crystal & space group & case & method & remark & result & observed \\
\hline
zinc-blende CoN & - & at 9 GPa & vdW-DF & - & volume per atom 10 A^3/atom & - \\
Pd$_{5}$ZnSe & P4/mmm & - & HSE06 & without LO-TO splitting & maximum zone-center phonon frequency (no LO-TO splitting) 223 cm-1 & - \\
ordered Ir$_{2}$Ge$_{0.5}$Si$_{0.5}$ & P4mm & - & PBEsol & - & DOS near E$_{F}$ (about ±0.2 eV) 1.040 states/eV per atom; orientationally averaged unscreened plasma frequency 3.500 eV; in-plane Drude plasma frequency 3.456 eV; ħω_p,c 3.584 eV; ρ$_{0λ}$ averaged over transport directions 11.04 10⁻¹⁶ Ω m²; in-plane ρλ product 10.43 10⁻¹⁶ Ω m² & - \\
ZrSi & F-43m & - & LDA & - & energy per atom referenced to the Cmcm structure 1531 meV/atom & - \\
ordered Zr$_{0.5}$Ti$_{0.5}$O$_{2}$ & Pc & - & r2SCAN & without LO-TO splitting & maximum zone-center phonon frequency (no LO-TO splitting) 781 cm-1 & Zr0.5Ti0.5O2 (alloy, Pbcn): highest zone-centre phonon 799 cm⁻¹ (Raman spectroscopy) \\
Ba$_{2}$Ta$_{2}$Se$_{2}$OF$_{2}$ & I4/mmm & - & HSE06 & - & volume per atom 19 A^3/atom & - \\
SnPbS2 & R-3m & - & N12 & doubtful: the gap is so narrow that the bands may be crossed or inverted & calculated E$_{g}$^dir 0.068 eV & - \\
HfTi$_{3}$CN$_{2}$ & Imm2 & - & r2SCAN+SOC & - & volume per atom 12 A^3/atom & - \\
SnPbGe$_{10}$ & Cm & - & PBEsol & - & volume per atom 25 A^3/atom & - \\
ZrVGa & P4/nmm & on the lattice of ZrVSi & r2SCAN & - & calculated E$_{gap}$ 0.0 eV & - \\
HfVCS & P-6m2 & - & r2SCAN & - & phonon resistivity ρ$_{ph}$ perpendicular to c at room temperature 53.24 μΩ·cm; 300 K lattice-scattering resistivity along c 117.2 μΩ·cm; λ$_{ep}$ 0.845; electron mean free path at room temperature 2.288 nm & - \\
Rb$_{2}$AuCuSe$_{2}$ & C2/m & +1% uniaxial strain along [100] & r2SCAN & - & wavenumber of the lowest-lying optical phonon at the Brillouin zone centre (negative if imaginary) 27.21 cm-1; orientationally averaged electronic relative permittivity ε$_{r}$,∞ 4.427; n$_{∞}$ (orientational average) 2.104 & - \\
CdPbSnS3 & Pmn21 & - & HLE16 & - & orientationally averaged electronic relative permittivity ε$_{r}$,∞ 9.257; n$_{∞}$ (orientational average) 3.042 & - \\
Sc$_{2}$InSb & R-3m & - & OFR2 & - & enthalpy of formation -0.6 eV/atom & - \\
PdO2 & P-3m1 & - & vdW-DF3-opt1 & - & bulk modulus K 80 GPa & - \\
Na$_{3}$In$_{2}$GaO$_{6}$ & P-31m & +2% uniaxial strain along [0001] & evGW0@r2SCAN & - & calculated E$_{g}$^dir 4.155 eV & - \\
Au$_{2}$InSn$_{3}$ & P-4m2 & - & r2SCAN & - & phonon resistivity ρ$_{ph}$ perpendicular to c at room temperature 21.89 μΩ·cm; 300 K lattice-scattering resistivity along c 19.91 μΩ·cm; λ$_{ep}$ 0.647; electron mean free path at room temperature 6.819 nm & - \\
Na$_{2}$SbO$_{3}$F & I4mm & - & PBEsol & - & volume per atom 13 A^3/atom & - \\
InGa$_{2}$Sb$_{3}$ & Imm2 & - & PBEsol & without LO-TO splitting & maximum zone-center phonon frequency (no LO-TO splitting) 213 cm-1 & - \\
Zr$_{3}$SeS & Cmcm & - & HSE06 & - & calculated E$_{gap}$ 0.0 eV & - \\
IrRh$_{2}$ & Immm & - & HSE12s & - & calculated E$_{gap}$ 0.0 eV & - \\
Sc$_{2}$SeS$_{2}$ & Pm & - & PET-MAD-S 1.6+D3(BJ) (machine-learned potential) & - & polycrystalline shear wave velocity 2.940 km/s; Debye temperature (elastic) 344.8 K & - \\
CuCd2InSe4 & Cm & - & BEEF-vdW & - & volume per atom 28 A^3/atom & - \\
ScVO$_{4}$ & P2/c & at 12 GPa & PBEsol & doubtful: two programs disagree under PBEsol & ε(0) 22 & - \\
Ba2ErPO6 & Fm-3m & +1.6% uniaxial strain along [110] & HSE06 & - & calculated E$_{gap}$ 5.4 eV & - \\
cubic spinel ZnGa$_{2}$O$_{4}$ & - & - & B1WC & - & calculated E$_{gap}$ 4.1 eV & - \\
SmRh$_{3}$C & Pm-3m & - & r2SCAN & doubtful: the cell isn't fully relaxed & DOS near E$_{F}$ (about ±0.4 eV) 1.132 states/eV per atom; spin polarization P close to the Fermi level 72.30 %; maximum spin magnetic moment on a single atom 5.328 μB & - \\
Cu$_{4}$Bi & I4/m & - & MACE-MPA-0 (machine-learned potential) & - & enthalpy of formation 0.2 eV/atom & - \\
IrPdGe4 & P4/mmm & on the lattice of IrNiGe4 & r2SCAN & - & DOS near E$_{F}$ (about ±0.2 eV) 0.226 states/eV per atom & - \\
Ti6Cd2Cu & Fmmm & +2.25% uniaxial strain along [010] & HSE06 & - & volume per atom 17 A^3/atom & - \\
BaNi$_{3}$ & R-3m & -2% uniaxial strain along [0001] & r2SCAN & - & mean transverse strain ε$_{trans}$ 0.183 % & - \\
CaLaAgCu & F-43m & - & r2SCAN-L & - & DOS near E$_{F}$ (about ±0.2 eV) 0.780 states/eV per atom; avg. Fermi velocity v$_{F}$ 4.125 10⁵ m/s & - \\